Computed values

rigid-ion Morse (force field) predicts that MgZnAl4O8 (space group F-43m, no. 216) (remark: without LO-TO splitting) has a top optical phonon of 951 cm-1.
SevenNet-l3i5 (machine-learned potential) gives In2AsF (space group P4/nmm, no. 129) (remark: without LO-TO splitting) a top optical phonon of 189 cm-1.
PET-OMAD-S (machine-learned potential) predicts that Al3AsSb2 (space group P3m1, no. 156) (-3% (10-10) biaxial strain, out-of-plane dimension fixed) (remark: without LO-TO splitting) has a top optical phonon of 374 cm-1.
PET-OMAD-S (machine-learned potential) gives a 2D slab of WSeTe (remark: without LO-TO splitting) a top optical phonon of 282 cm-1.
PET-OMat-S (machine-learned potential) predicts that CrTeO6 (space group P4/mbm, no. 127) (remark: without LO-TO splitting) has a top optical phonon of 809 cm-1.
WC gives GaBNP (space group P3m1, no. 156) (under an applied pressure of 5 GPa) (remark: without LO-TO splitting) a top optical phonon of 935 cm-1.
SevenNet-l3i5 (machine-learned potential) predicts that ZnTiCTe (space group R3m, no. 160) (remark: without LO-TO splitting) has a top optical phonon of 803 cm-1.
PET-OMat-S (machine-learned potential) gives TaZr5C4Si2 (space group P-3m1) (remark: without LO-TO splitting) a top optical phonon of 621 cm-1.
SevenNet-l3i5 (machine-learned potential) gives rock-salt SrSe (remark: without LO-TO splitting) a top optical phonon of 118 cm-1. As measured, SrSe (Fm-3m) has a zone-centre TO phonon of 141 cm⁻¹.
PET-OMat-S (machine-learned potential) predicts that Ti2PSn (space group P6_3/mmc, no. 194) (remark: without LO-TO splitting) has a top optical phonon of 418 cm-1.
DFT (PBEsol) predicts that L10 FeNi (space group P4/mmm, no. 123) (remark: without LO-TO splitting) has a top optical phonon of 301 cm-1.
MACE-MPA-0 (machine-learned potential) predicts that InCu3O2 (space group Pmma) (remark: without LO-TO splitting) has a top optical phonon of 576 cm-1.
PET-OMat-S (machine-learned potential) gives CdTiN2 (space group R-3m, no. 166) (remark: without LO-TO splitting) a top optical phonon of 590 cm-1.
SevenNet-0 (machine-learned potential) gives InGaS3 (space group P6_3/mmc, no. 194) (remark: without LO-TO splitting) a top optical phonon of 304 cm-1.
PBE+D3(BJ) gives 2H-WSe2 (biaxial ε∥ = +3%, (0001) plane) (remark: without LO-TO splitting) a top optical phonon of 297 cm-1. As measured, unstrained WSe2 (P63/mmc) has a highest zone-centre phonon of 310 cm⁻¹ (resonant Raman scattering).
DFT (r2SCAN) predicts that CaAl2S4 (space group Fd-3m, no. 227) (remark: without LO-TO splitting) has a top optical phonon of 400 cm-1.
DFT (PBE) predicts that TaSi3Ge4 (space group P-43m, no. 215) (remark: without LO-TO splitting) has a top optical phonon of 349 cm-1.
PET-MAD-S 1.6 (machine-learned potential) predicts that Y5InN6 (space group C2/m, no. 12) (remark: without LO-TO splitting) has a top optical phonon of 554 cm-1.
DFT (PBE) predicts that alpha-KHF2 (space group I4/mcm, no. 140) (remark: doubtful; without LO-TO splitting) has a top optical phonon of 1511 cm-1. As measured, KHF2 (I4/mcm) has a highest zone-centre phonon of 1450 cm⁻¹ (infrared absorption between 90 and 293 K).
DFT (PBEsol) gives PaC (space group Fm-3m) (remark: without LO-TO splitting) a top optical phonon of 389 cm-1.
PET-OMat-S (machine-learned potential) gives VN (space group P6_3/mmc, no. 194) (biaxial ε∥ = -1%, (0001) plane) (remark: without LO-TO splitting) a top optical phonon of 654 cm-1.
SevenNet-0 (machine-learned potential) gives Sr2PbTiO6 (space group I4/m) (remark: without LO-TO splitting) a top optical phonon of 698 cm-1.
MACE-MPA-0 (machine-learned potential) predicts that rock-salt ScP (under an applied pressure of 12 GPa) (remark: without LO-TO splitting) has a top optical phonon of 375 cm-1.
DFT (r2SCAN) gives MgCN2 (space group R-3m) (remark: without LO-TO splitting) a top optical phonon of 2176 cm-1.
Stillinger-Weber (force field) predicts that Hg5SSe2Te2 (space group Imm2) (remark: without LO-TO splitting) has a top optical phonon of 330 cm-1.
MACE-MPA-0 (machine-learned potential) predicts that Ir7GeSi (space group P3m1, no. 156) (remark: without LO-TO splitting) has a top optical phonon of 457 cm-1.
DFT (r2SCAN) predicts that TiZrCN (space group P4/mmm, no. 123) (remark: without LO-TO splitting) has a top optical phonon of 597 cm-1.
r2SCAN+rVV10 predicts that alpha-MoTe2 (uniaxial strain ε = -1% along [11-20]) (remark: without LO-TO splitting) has a top optical phonon of 293 cm-1. As measured, unstrained MoTe2 (P63/mmc) has a highest zone-centre phonon of 290 cm⁻¹ (micro-Raman).
PBE+D3(BJ) predicts that CdI2-type MgI2 (remark: without LO-TO splitting) has a top optical phonon of 267 cm-1.
PET-OMat-S (machine-learned potential) predicts that rock-salt CrN (remark: not the ground state; without LO-TO splitting) has a top optical phonon of 187 cm-1. When CrN (Fm-3m) is measured, the highest zone-centre phonon is 403 cm⁻¹ (film, 300 K, far-infrared ellipsometry).
CHGNet 0.3.0 (machine-learned potential) gives NbAs (space group I4_1md, no. 109) (biaxial ε∥ = +1.2%, (001) plane) (remark: without LO-TO splitting) a top optical phonon of 165 cm-1. In the lab, unstrained NbAs (body-centred tetragonal, non-centrosymmetric (C4v), I41md) shows a highest zone-centre phonon of 275 cm⁻¹ (single crystal, 300 K, Raman spectroscopy).
MACE-MPA-0+D3(BJ) (machine-learned potential) predicts that TlRbAu2O4 (space group Amm2, no. 38) (remark: doubtful: it relaxed to a cell whose proportions differ from the given one's by over 8%; without LO-TO splitting) has a top optical phonon of 561 cm-1.